PBE+D3(BJ) predicts that ZrMoS3Te (P3m1) has a ρ0 × λ (∥ c) of 327.6 10⁻¹⁶ Ω m². DFT (PBEsol) predicts that CdGa4MgO8 (F-43m) (uniaxial strain ∥ [110]: -2%) has a volume of 10.9 Å^3/atom. MACE-MPA-0 (machine-learned potential) gives InPb2Se5Y (Cmc2_1) a volume of 29.8 Å^3/atom. SCAN predicts that GdScTe2 (R-3m) has a magnetic moment of 1.78 μB/atom. DFT (r2SCAN) gives rhombohedral LAO a mass density of 6.529 g cm⁻³, a mean nearest-neighbour (NN) spacing of 2.025 Å, a unit-cell parameter a of 5.364 Å, a lattice constant c of 13.10 Å and a d_min(Al–any atom) of 1.901 Å. When LaAlO3 (R-3c) is measured, the density is 6.51 g/cm³ (rhombohedral perovskite) and a = 5.366, c = 13.109 Å (rhombohedral perovskite, single crystal, 300 K, hexagonal setting, single-crystal XRD). SevenNet-0 (machine-learned potential) predicts that GePt3Si2Ti3 (P-6) has a Hill-averaged shear modulus GH of 30.75 GPa, a Young's modulus (Voigt–Reuss–Hill average) of 87.01 GPa, an elastic stiffness coefficient c11 of 236.2 GPa, an elastic stiffness coefficient c12 of 162.6 GPa, an elastic stiffness coefficient c13 of 143.5 GPa and an elastic stiffness coefficient c33 of 187.4 GPa. hybrid DFT (HSE06) gives Cu3O12Si4 (Im-3) a magnetic moment of 0.05 μB/atom. DFT (r2SCAN) predicts that LaNi2Sn2 (I4/mmm) has a volume of 20.8 Å^3/atom. MACE-MPA-0 (machine-learned potential) predicts that Ba4Hf3O10S2Zr (P4mm) has a volume of 16.8 Å^3/atom. DFT (PBE) gives Ag4CdLa2Mg (P4/mmm) an enthalpy of formation of -0.28 eV atom⁻¹. DFT-LDA predicts that an atomically thin sheet of FeH2O2 (strained -1% along both in-plane axes) has a work function of 1.43 eV. DFT (PBE) gives TaWCo6 (P4/mmm) (-3.6% uniaxial strain along [110]) (remark: doubtful) an energy difference ΔE with respect to the unstrained lattice of 21.00 meV/atom. DFT-LDA predicts that Co2GeS2Se (P21) (remark: doubtful: it includes the strain energy of another functional's geometry) has an enthalpy of formation of -0.54 eV atom⁻¹. DFT (r2SCAN) predicts that MoN4TaW2 (P-3m1) (biaxially strained by -2.4% in the (0001) plane) (remark: doubtful) has an energy difference ΔE with respect to the unstrained lattice of 29.00 meV/atom. PET-MAD-S 1.6 (machine-learned potential) predicts that S5Ta2 (Pbam) (remark: without LO-TO splitting) has a top zone-centre optical mode of 499 1/cm. DFT (PBE) predicts that NaAu3S2 (C2/m) has a volume of 24.8 Å^3/atom. DFT (PBEsol) gives VWZr (Imma) (biaxially strained by -1.2% in the (010) plane) an average DOS within approximately ±0.2 eV of the Fermi level of 1.147 states/eV per atom. DFT (r2SCAN) predicts that rutile-type nickel(II) fluoride (+1.6% biaxial strain in (001), no Poisson relaxation) has a largest local magnetic moment (spin contribution) of 1.745 μ_B, an energy difference ΔE with respect to the unstrained lattice of 3.890 meV/atom and a mean in-plane stress σ∥ (positive = tensile) of 4.053 GPa. When unstrained NiF2 (tetragonal, P42/mnm) is measured, the ordered moment is 2 μB (for Ni, 23 K). DFT (r2SCAN) predicts that AlAsGaIn2P3 (Pmm2) (pressurized to 1 GPa) has a static dielectric constant of 11.8. DFT (PBEsol) gives Tl3AsSe2S (Cm) (at 8 GPa) a unit-cell parameter a of 6.871 Å, a lattice constant b of 9.003 Å, a lattice constant c of 5.742 Å, a mass density of 9.218 g cm⁻³, a mean nearest-neighbour (NN) spacing of 2.588 Å and a shortest center-to-vertex distance in the Se coordination polyhedron of 2.403 Å. DFT (r2SCAN) gives an atomically thin sheet of GaInSe2 (strained +1.5% along both in-plane axes) (remark: doubtful) an ionisation energy of 6.17 eV. DFT (r2SCAN) predicts that TlO4Cl (F-43m) (+2.25% biaxial strain in the (110) plane, other dimensions held) has an average electron effective mass of 0.82 mₑ. DFT-LDA predicts that AsGaInSb (Cm) (remark: doubtful: it includes the strain energy of another functional's geometry) has an enthalpy of formation of -0.12 eV atom⁻¹. DFT (PBE) gives NbSe4W (P-6m2) (remark: doubtful: it includes the strain energy of another functional's geometry) an enthalpy of formation of -0.69 eV atom⁻¹. DFT (r2SCAN) predicts that an atomically thin sheet of AsGaP2 (+0.75% uniaxial strain along the shortest lattice vector) (remark: doubtful) has an EA of 5.38 eV. DFT (r2SCAN) gives lithium bismuthate (R-3c) a volume of 11.9 Å^3/atom. PBE+rVV10L gives SSeSn2 (Pmm2) (biaxially strained by +1% in the (001) plane) an energy difference ΔE with respect to the unstrained lattice of 1.546 meV/atom and a mean in-plane stress σ∥ (positive = tensile) of 0.962 GPa. DFT (PBEsol) predicts that Ga6AlP3As4 (R3m) has an average electron effective mass of 0.15 mₑ. DFT-LDA gives chromium nitride (I4/mmm) (biaxially strained by -1% in the (001) plane) a magnetic moment of 0.00 μB/atom. PBE0 predicts that Bi2FeO6Y (R3) has a largest local magnetic moment (spin contribution) of 4.204 μ_B. DFT (r2SCAN) predicts that TlBiS2 (R-3m) has a melting temperature Tm of 1019 K. As measured, it has a melting point of 740 °C. PBE+D3 gives K6NBr3 (Fm-3m) (remark: doubtful: it includes the strain energy of another functional's geometry) an enthalpy of formation of -0.93 eV atom⁻¹.